Simulation summary

Crystal & Symmetry & Case & observed & Method & Remark & Result \\
\hline
Si3C & Imm2 & on the lattice of Ge3C & - & DFT (PBEsol) & - & electronic DOS in a window of about ±0.2 eV centered on the Fermi energy 0.211 states/eV per atom \\
tetragonal W$_2$Pt & I4/mcm & fixed W$_2$Co cell & - & DFT (r2SCAN) & - & electronic DOS in a window of about ±0.2 eV centered on the Fermi energy 0.546 states/eV per atom \\
tetragonal Ge$_3$Si$_2$C & I$\bar{4}$m2 & biaxially strained by -0.5% in the (001) plane & - & GFN1-xTB (tight binding) & - & electronic DOS in a window of about ±0.2 eV centered on the Fermi energy 0.051 states/eV per atom; total energy per atom referenced to zero strain 0.472 meV atom⁻¹; average in-plane stress (σ$_{xx}$ + σ$_{yy}$)/2 (tensile > 0) -0.727 GPa \\
tetragonal Ti$_2$WRh & P4/mmm & - & - & hybrid DFT (HSE06) & - & electronic DOS in a window of about ±0.2 eV centered on the Fermi energy 0.450 states/eV per atom; average v$_F$ 4.977 10⁵ m/s; VRH shear modulus G 81.74 GPa; VRH-averaged elastic modulus E 217.6 GPa; elastic constant C$_{11}$ 304.0 GPa; elastic constant C$_{12}$ 206.6 GPa \\
La4Mg3Ga & R-3m & +1.5% uniaxial strain along [1-100] & - & HSEsol & - & electronic DOS in a window of about ±0.2 eV centered on the Fermi energy 0.865 states/eV per atom; total energy per atom referenced to zero strain 1.294 meV atom⁻¹; uniaxial stress σ (positive in tension) 0.923 GPa \\
cubic TiNb$_3$CN$_3$ & Pm$\bar{3}$m & - & - & HSEsol & doubtful: the k-mesh, or the interpolation on it, may be too coarse & electronic DOS in a window of about ±0.2 eV centered on the Fermi energy 0.440 states/eV per atom \\
half-Heusler LiInGe & - & - & - & DFT (PBEsol) & - & electronic DOS in a window of about ±0.2 eV centered on the Fermi energy 0.041 states/eV per atom \\
monoclinic Nb$_2$Ru$_2$CN$_3$ & P2/m & - & - & DFT (r2SCAN) & - & electronic DOS in a window of about ±0.2 eV centered on the Fermi energy 0.409 states/eV per atom \\
VWRhPd & Pmmm & - & - & hybrid DFT (HSE06) & - & electronic DOS in a window of about ±0.2 eV centered on the Fermi energy 0.458 states/eV per atom; average v$_F$ 6.353 10⁵ m/s; VRH shear modulus G 142.4 GPa; VRH-averaged elastic modulus E 364.8 GPa; ν$_{VRH}$ 0.281; v$_L$ (polycrystal) 5.962 km/s \\
trigonal Fe$_3$Co$_4$Ge$_2$ & P$\bar{3}$m1 & - & - & HISS & - & electronic DOS in a window of about ±0.2 eV centered on the Fermi energy 0.178 states/eV per atom; degree of spin polarisation around E$_F$ -6.77 %; maximum spin magnetic moment on a single atom 3.400 Bohr magnetons \\
orthorhombic Y$_2$Si$_3$ & Fdd2 & fixed Sc$_2$Si$_3$ cell & - & hybrid DFT (HSE06) & - & electronic DOS in a window of about ±0.2 eV centered on the Fermi energy 0.278 states/eV per atom \\
tetragonal TiRuNiAl & P4mm & - & - & DFT (r2SCAN) & - & electronic DOS in a window of about ±0.2 eV centered on the Fermi energy 0.333 states/eV per atom; average v$_F$ 4.102 10⁵ m/s; VRH shear modulus G 101.0 GPa; VRH-averaged elastic modulus E 259.4 GPa; elastic constant C$_{11}$ 329.8 GPa; elastic constant C$_{12}$ 151.0 GPa \\
Ca2HgNAs & P4/mmm & - & - & TM & - & electronic DOS in a window of about ±0.2 eV centered on the Fermi energy 0.229 states/eV per atom \\
Mg2Co3Ga & R-3m & +1% biaxial strain in the (0001) plane & - & PBEsol+SOC & - & electronic DOS in a window of about ±0.2 eV centered on the Fermi energy 0.908 states/eV per atom; maximum spin magnetic moment on a single atom 1.320 Bohr magnetons; largest absolute orbital contribution to an atom's magnetic moment 0.091 Bohr magnetons \\
tetragonal LaPd$_2$GeSi & I4mm & - & - & DFT (r2SCAN) & - & electronic DOS in a window of about ±0.2 eV centered on the Fermi energy 0.493 states/eV per atom \\
trigonal NbW$_3$Ru$_2$C$_3$ & P3m1 & - & - & hybrid DFT (HSE06) & - & electronic DOS in a window of about ±0.2 eV centered on the Fermi energy 0.460 states/eV per atom \\
tetragonal BaMgGa & P4/nmm & fixed BaMgSi cell & - & DFT (PBEsol) & - & electronic DOS in a window of about ±0.2 eV centered on the Fermi energy 0.735 states/eV per atom; Drude ħω_p (rms average over x, y and z) 3.057 eV; unscreened plasma energy in the basal plane 3.611 eV; ħω_p,c 1.400 eV; direction-averaged ρλ 19.88 10⁻¹⁶ Ω m²; ρλ figure of merit for basal-plane transport 14.80 10⁻¹⁶ Ω m² \\
tetragonal rutile VO$_2$ & - & +2% [110] uniaxial strain, lateral dimensions fixed & - & DFT (r2SCAN) & - & electronic DOS in a window of about ±0.2 eV centered on the Fermi energy 0.467 states/eV per atom; degree of spin polarisation around E$_F$ 100 %; maximum spin magnetic moment on a single atom 0.997 Bohr magnetons; total energy per atom referenced to zero strain 5.926 meV atom⁻¹; uniaxial stress σ (positive in tension) 9.353 GPa \\
cubic SrYIr$_4$ & F$\bar{4}$3m & fixed CaYIr$_4$ cell & - & hybrid DFT (HSE06) & - & electronic DOS in a window of about ±0.2 eV centered on the Fermi energy 0.686 states/eV per atom \\
tetragonal SrMg$_2$Cu$_2$ & I4/mmm & - & - & DFT (PBEsol) & - & electronic DOS in a window of about ±0.2 eV centered on the Fermi energy 0.565 states/eV per atom; VRH shear modulus G 19.03 GPa; VRH-averaged elastic modulus E 50.29 GPa; elastic constant C$_{11}$ 64.49 GPa; elastic constant C$_{12}$ 35.93 GPa; elastic constant C$_{13}$ 37.65 GPa \\
K2TiTaO6 & Fm-3m & - & - & DFT (LDA) & - & electronic DOS in a window of about ±0.2 eV centered on the Fermi energy 0.450 states/eV per atom \\
tetragonal MoPd$_8$ & I4/mmm & - & - & hybrid DFT (HSE06) & - & electronic DOS in a window of about ±0.2 eV centered on the Fermi energy 0.466 states/eV per atom \\
PdCoO$_2$ delafossite & - & +2.4% shear deformation between [11$\bar{2}$0] and [0001] & PdCoO2 (R-3m): plasma energy 4.13 eV (in the basal plane, at 295 K, from the optical conductivity, on a single crystal) & DFT (r2SCAN) & - & electronic DOS in a window of about ±0.2 eV centered on the Fermi energy 0.128 states/eV per atom; Drude ħω_p (rms average over x, y and z) 3.759 eV; direction-averaged ρλ 23.32 10⁻¹⁶ Ω m²; total energy per atom referenced to zero strain 1.128 meV atom⁻¹; shear stress 1.472 GPa \\
Zn2SnPbSb4 & I-4 & at 6 GPa & - & DFT (LDA) & - & electronic DOS in a window of about ±0.2 eV centered on the Fermi energy 0.062 states/eV per atom \\